Calculated properties

1. Rb2PdI6 (space group Fm-3m), -1.5% uniaxial strain along [111]: DFT (PBEsol) a-axis lattice constant 11.02 angstrom, density ρ 5.157 g cm⁻³, nearest-neighbor distance averaged over all atoms 2.943 angstrom, minimum first-shell coordination distance d_min of Rb 3.867 angstrom, maximum first-shell Rb–neighbour separation r_max 3.922 angstrom, strain averaged over the two transverse directions 0.439 %; vs experimental value: unstrained Rb2PdI6 (Fm-3m): a = 11.185 Å (experimental value quoted from Schüpp et al.)